DFT results

We ran HSE06 on NHS$_{2}$O$_{4}$F$_{2}$ (space group P2$_{1}$) and found that its calculated smallest direct gap is 8.28 eV and its calculated energy gap including spin-orbit interaction is 8.19 eV.
When NH4AgMoSe4 (space group P1) is calculated with HSE06, the calculated smallest direct gap is 1.74 eV and the calculated energy gap including spin-orbit interaction is 1.39 eV.
We ran HSE06 on C20H18N4NiO6 (space group P-1) and found that its calculated smallest direct gap is 4.43 eV.
When Cd$_{2}$Mn(PO$_{4}$)$_{2}$ (space group P-1) is calculated with HSE06, the calculated smallest direct gap is 3.44 eV.
We ran HSE06 on LaV$_{3}$O$_{9}$ (space group P2$_{1}$/m) and found that its calculated smallest direct gap is 4.22 eV and its calculated energy gap including spin-orbit interaction is 4.20 eV.
We ran r²SCAN on KBi$_{3}$O$_{4}$I$_{2}$ (space group Amm2) and found that its calculated smallest direct gap is 2.60 eV and its calculated energy gap including spin-orbit interaction is 1.63 eV.
We ran HSE06 on C$_{8}$H$_{5}$NO (space group P2$_{1}$/c) and found that its calculated smallest direct gap is 3.91 eV and its calculated energy gap including spin-orbit interaction is 3.90 eV. Measurements on C8H5NO (P21/c) find an optical gap of 1.7 eV (film, UV-vis absorption edge).
When Ra$_{2}$YPuO$_{6}$ (space group Fm-3m) is calculated with HSE06, the calculated smallest direct gap is 3.09 eV.
When LiY$_{2}$NbO$_{6}$ (space group P2$_{1}$/c) is calculated with HSE06, the calculated smallest direct gap is 5.30 eV and the calculated energy gap including spin-orbit interaction is 5.15 eV.
When AgF (space group P63/mcm) is calculated with HSE06, the calculated smallest direct gap is 2.07 eV and the calculated energy gap including spin-orbit interaction is 1.64 eV. Measurements on AgF (Fm-3m) find a smallest direct gap of 4.63 eV (single crystal, direct transition at zone centre). Measurements on AgF (phase not stated) find a band gap of 2.8 eV (single crystal, indirect).
When C$_{13}$H$_{14}$N$_{3}$O$_{4}$P (space group C2) is calculated with HSE06, the calculated smallest direct gap is 3.33 eV and the calculated energy gap including spin-orbit interaction is 3.33 eV.
When Nd$_{3}$ReO$_{7}$ (space group Cmcm) is calculated with HSE06 (remark: 4f levels left out), the calculated smallest direct gap is 1.66 eV.